Computed values

With DFT-PBE, we obtain for the (0001) facet of Ni₉PtFe₂ (P3̄m1) (6.2 Å film) a work function of 5.07 eV.
Calculations on a (0001)-oriented film of aluminum (Al) (about 12 Å thick, with Ge for the outermost Al) with DFT-PBE (remark: doubtful) yield a density of states within about 0.2 eV of the Fermi level of 0.409 states/eV per atom.
Calculations on HfSTe (P3m1) with r2SCAN+rVV10+SOC (remark: doubtful: it includes the strain energy of another functional's geometry) yield a formation energy of -1.40 eV/atom.
With DFT-PBE, we obtain for Al substituting for Si (site 2 of 2) in GeSi2N4 (Cc) (1 in 8) a net spin moment of the cell of 1 μB and a largest spin moment on one atom of 0.137 μB.
Calculations on the (101) facet of CuAl2-type chromium diantimonide (I4/mcm) (10.8 Å film) with DFT (LDA) (remark: doubtful: it includes the strain energy of another functional's geometry) yield a surface energy of 0.93 J/m2.
With DFT-PBE, we obtain for Y₂GeSiO₇ (Cm) an electron effective mass of 0.49 m_e.
With DFT-PBE, we obtain for the (010) facet of W₃Nb (Cmmm) (9.0 Å film) (remark: doubtful: it includes the strain energy of another functional's geometry) a surface energy of 2.98 J/m2.
Measurements on undoped Bi2Ti4O11 (monoclinic, C2/c) find an optical gap of 3.24 eV (powder, UV-Vis diffuse reflectance). With DFT (LDA), we obtain for Pb substituting for Bi (Pb(Bi)) in beta-bismuth tetratitanate (1 in 4) a theoretical widest gap near the Fermi level of 1.817 eV and a theoretical gap between filled and empty levels of 0.000 eV.
Calculations on Co substituting for Ni (Co(Ni)) in FeNiSb (R3m) (1 in 8) with DFT (r2SCAN) (remark: doubtful: the moment doesn't fit the electron count, so bands are partly filled on this k-mesh) yield a theoretical gap between filled and empty levels of 0.000 eV.
Calculations on BaSeS (Cc) with PET-MAD-S 1.6 (machine-learned potential) yield a bulk modulus of 34 GPa.
Calculations on the (112̄0) facet of zinc silicon nitride (ZnSiN₂) (R3m) (4.6 Å film) with DFT (LDA) (remark: doubtful: it includes the strain energy of another functional's geometry) yield a surface energy of 1.95 J/m2.
With BLYP, we obtain for the (11-20) surface of InGa2AsSb2 (P3m1) (4.4 Å film) an electron affinity of 3.39 eV.
With PET-OMat-S (machine-learned potential), we obtain for Al substituting for Sn (Al(Sn)) in SnGe₉ (R3m) (1 in 4) a substitution energy of -0.16 eV.
With DFT-PBE, we obtain for the (001) surface of high-temperature clinoenstatite (MgSiO3) (C2/c) (5.0 Å film) an electron affinity of 2.54 eV.
With DFT (LDA), we obtain for Cu substituting for Sn (Cu(Sn)) in α-tin monoxide (P4/nmm) (1 in 16) a density of states within about 0.4 eV of the Fermi level of 0.164 states/eV per atom, a net spin moment of the cell of 0.000 μB and a largest spin moment on one atom of 0.000 μB.
Measurements on NbN (phase not stated) find a work function of 3.92 eV. With DFT-PBE, we obtain for the (101̄0) facet of δ′-niobium nitride (P6₃/mmc) (5.1 Å film) a work function of 2.99 eV.
Experiment gives BP (F-43m) a volume of 11.68 Å³/atom (diffraction). With SevenNet-l3i5+D3(BJ) (machine-learned potential), we obtain for zincblende boron phosphide (F4̄3m) a volume of 11.4 Å³/atom.
Calculations on the (110) facet of FeCo (Pm3̄m) (9.9 Å film) with DFT-PBE yield a magnetic moment of 2.21 μB/atom.
Calculations on Ga2AsBr (Pmn21) with DFT (LDA) yield an electron effective mass of 0.46 m_e.
Measurements on undoped BaTiO3 (P4mm) find a band gap of 3.4 eV (bulk). With AM05, we obtain for a neutral Ti vacancy (V(Ti)) in orthorhombic barium titanate (30-atom cell) a theoretical widest gap near the Fermi level of 2.473 eV and a theoretical gap between filled and empty levels of 0.000 eV.
Calculations on Ta substituting for Hf in HfRh3 (Pm-3m) (1 in 8) with DFT (r2SCAN) yield a lattice constant a of 3.907 Å, a mean distance from the doped site to its 12 nearest neighbours of 2.735 Å and a change in volume per atom of -0.427 %.
With MACE-MPA-0 (machine-learned potential), we obtain for Cu₂AgCo₂ (C2/m) a lowest optical phonon at the zone centre (negative if imaginary) of 118.1 cm⁻¹.
Calculations on the (112̄0) facet of Cd₃Se₂Te (P3m1) (8.8 Å film) with DFT (LDA) (remark: doubtful: it includes the strain energy of another functional's geometry) yield a surface energy of 0.37 J/m2.
With HSE06@PBE, we obtain for WTeO₆ (R3̄) (under +1% of biaxial strain in the (0001) plane (on the ordered crystal's own axes)) a theoretical widest gap near the Fermi level of 3.006 eV and a theoretical gap between filled and empty levels of 3.006 eV.